Computed values

crystal & space group & system & method & remark & theoretical E$_g$ [eV] & observed \\
\hline
rutile-type ZrO2 & P42/mnm & (100) surface, 4.9 Å film & HSE06@PBE & - & 6.03 & bulk ZrO2 (phase not stated): band gap 5.8 eV \\
Ca2 Co1 O12 Si4 Zn1 & C2 & - & HSEsol & - & 4.29 & - \\
cubic PdSe$_2$(111) surface & - & 10.9 Å thick film & r2SCAN meta-GGA & - & 0.00 & bulk PdSe2 (layered pentagonal, Pbca): band gap 0.5 eV (optical transmission and reflection) \\
Bi2Te3 & R-3m & sheet, 2 layers & HSE06@PBE & - & 0.84 & Bi2Te3 (rhombohedral tetradymite, R-3m): band gap 0.14 eV (film, 10 layers, 300 K, ARPES) \\
Cd2 S3 Zn1 & Cmc2$_1$ & - & PBE0@PBE & - & 3.19 & - \\
B19 TiPt & Pmma & (100) surface, 11.4 Å film & DFT-LDA & - & 0.00 & - \\
ordered Bi$_2$S$_{1.5}$Te$_{1.5}$ & Cm & freestanding sheet, 2L & optB86b-vdW & - & 0.36 & bulk Bi2S1.5Te1.5 (alloy, R-3m): band gap 0.2 eV (ARPES at 10-80 K) \\
SnBiSbSe4 & R3m & - & LDA (VWN) & doubtful: the gap is so narrow that the bands may be crossed or inverted & 0.09 & - \\
K2 P1 Pb2 Sb1(11-20) surface & P3m1 & 4.4 Å thick film & DFT (PBE) & - & 0.80 & - \\
cubic InN & - & - & HSE06 hybrid DFT & - & 0.39 & band gap 0.61 eV (zincblende, direct) \\
ordered Hf$_{0.5}$Ti$_{0.5}$O$_2$(110) surface & I4$_1$md & 7.1 Å thick film & SCAN & - & 2.90 & Hf0.5Ti0.5O2 (orthorhombic, Pbcn): optical gap 3.42 eV (nanostructure, nanocrystalline sputtered film, allowed indirect transition, optical transmission) \\
InSc2BN4 & Cm & (010) surface, 8.6 Å film & HSEsol & doubtful: the cells may differ in a second way, such as a distortion that only some of them made, so their differences needn't come from the stated change & 2.40 & - \\